* Ag2SiSeTe2 in Cmc21: PBEsol cell volume per atom 27.4 Å^3/atom
* tetragonal ordered IrIn$_{0.2}$Ga$_{0.8}$ in P4/mmm: r2SCAN cell volume per atom 14.4 Å^3/atom
* tetragonal ordered Hg$_{0.5}$Zn$_{0.5}$Te in I$\bar{4}$2d: PBEsol cell volume per atom 31.0 Å^3/atom
* VNi5As in P4/mmm: PBEsol cell volume per atom 11.8 Å^3/atom
* monoclinic AlSr$_2$GeAs in P2$_1$/m: PET-OMat-S (machine-learned potential) cell volume per atom 30.2 Å^3/atom
* orthorhombic Ga$_2$ZnSr in Cmcm: r2SCAN cell volume per atom 21.2 Å^3/atom
* orthorhombic HgCdCs$_4$Te$_4$ in I222: HSE06 cell volume per atom 46.8 Å^3/atom
* tetragonal AuCuKRbCl$_2$Br$_4$ in I$\bar{4}$m2: HSE06 cell volume per atom 31.3 Å^3/atom
* rhombohedral TlSmS$_2$ in R$\bar{3}$m: SevenNet-0 (machine-learned potential) cell volume per atom 27.9 Å^3/atom
* orthorhombic Nb$_2$O$_5$ in Pbam: r2SCAN cell volume per atom 17.1 Å^3/atom [expt.: Nb2O5 (C2/c): volume 11.91 Å³/atom (diffraction)]
* orthorhombic GaAsO$_4$ in C222$_1$: HSE06 cell volume per atom 15.8 Å^3/atom [expt.: GaAsO4 (P3121): volume 13.61 Å³/atom (173 K, diffraction)]
* Mg2Hg3S4Se in I-4m2: r2SCAN cell volume per atom 25.4 Å^3/atom